DFT results

| Compound | Space group | Case | lab value | Theory | Remark | Result |
|---|---|---|---|---|---|---|
| Mo2GaC | P-6m2 | - | - | HSE06 hybrid DFT | - | mean Fermi velocity 5.257 10⁵ m/s |
| LaBi | P4/mmm | at 3 GPa | - | r2SCAN meta-GGA | doubtful | mean Fermi velocity 3.743 10⁵ m/s |
| Pd2CuIn | P4/mmm | (110)-plane biaxial strain: +2%, cell clamped out of plane | - | WC | doubtful | mean Fermi velocity 5.645 10⁵ m/s |
| MnTe (manganese telluride) | P4/nmm | - | - | rVV10 | not the ground state; doubtful | mean Fermi velocity 2.537 10⁵ m/s |
| TiRh | P4/mmm | uniaxial strain ∥ [001]: -1.5% | - | DFT (PBEsol) | - | mean Fermi velocity 3.448 10⁵ m/s; energy relative to the unstrained cell 1.421 meV/atom; uniaxial stress, positive in tension -1.737 GPa |
| ErV2 | P6/mmm | - | - | DFT (PBEsol) | - | mean Fermi velocity 1.293 10⁵ m/s; spin polarisation near the Fermi level -55.26 %; shear modulus (Hill average) 32.07 GPa; Young's modulus (Hill average) 87.26 GPa; elastic constant C11 169.9 GPa; elastic constant C12 101.8 GPa |
| Hf2FeIn | P4/mmm | - | - | DFT (PBEsol) | doubtful | mean Fermi velocity 2.271 10⁵ m/s |
| Ti3Sn | Pm-3m | biaxial ε_∥ = -1.2%, (110) plane | - | MS-B86bl | doubtful | mean Fermi velocity 1.875 10⁵ m/s |
| B2 yttrium phosphide | - | - | - | r2SCAN meta-GGA | doubtful | mean Fermi velocity 4.418 10⁵ m/s |
| In2Si | Fm-3m | - | - | WC | - | mean Fermi velocity 9.153 10⁵ m/s |
| NiAs-type titanium monosulfide | - | at 3 GPa | - | DFT-LDA | - | mean Fermi velocity 2.857 10⁵ m/s |
| PdAuGa2 | P4/mmm | - | - | DFT-LDA | doubtful | mean Fermi velocity 9.371 10⁵ m/s |
| ordered Ta0.5Nb0.5C | P-6m2 | - | - | HSE06 hybrid DFT | doubtful | mean Fermi velocity 6.831 10⁵ m/s |
| BaSn2 | P6/mmm | - | - | HSE06 hybrid DFT | doubtful | mean Fermi velocity 5.995 10⁵ m/s |
| RbPrSe2 | R-3m | at 2 GPa | - | DFT (PBEsol) | - | mean Fermi velocity 0.449 10⁵ m/s; spin polarisation near the Fermi level 100 %; largest spin moment on one atom 1.924 μB |
| Sr2PtZn | R3m | - | - | r2SCAN meta-GGA | doubtful | mean Fermi velocity 4.704 10⁵ m/s |
| NbAu2 | P6/mmm | biaxial ε_∥ = -4.5%, (11-20) plane | - | DFT-LDA | doubtful | mean Fermi velocity 5.410 10⁵ m/s |
| NiPdHg2 | P4/mmm | - | - | TPSS | doubtful | mean Fermi velocity 4.545 10⁵ m/s |
| CsCl-type AgLa | Pm-3m | - | C11 60.3 GPa (270 K, elastic constant measurement), C12 43.2 GPa (270 K, elastic constant measurement), C44 20.9 GPa (270 K, elastic constant measurement) | r2SCAN meta-GGA | - | mean Fermi velocity 5.355 10⁵ m/s; shear modulus (Hill average) 15.54 GPa; Young's modulus (Hill average) 42.64 GPa; elastic constant C11 67.45 GPa; elastic constant C12 49.25 GPa; elastic constant C44 22.25 GPa |
| omega-phase titanium | - | uniaxial ε_[0001] = +1%, ε_⊥ = 0 | - | rMS-RPBEl | - | mean Fermi velocity 2.141 10⁵ m/s; energy relative to the unstrained cell 0.979 meV/atom; uniaxial stress, positive in tension 2.642 GPa |
| CuSbTe2 | Cmmm | - | - | DFT-LDA | doubtful | mean Fermi velocity 7.390 10⁵ m/s |
| B2 TiIr | - | at 8 GPa | - | DFT (PBEsol) | doubtful | mean Fermi velocity 3.024 10⁵ m/s |
| B2 IrAl | - | (111)-plane biaxial strain: +1.5%, cell clamped out of plane | - | r2SCAN+rVV10 | doubtful | mean Fermi velocity 4.342 10⁵ m/s |
| In2Pb | Fm-3m | - | - | rSCAN | - | mean Fermi velocity 7.626 10⁵ m/s |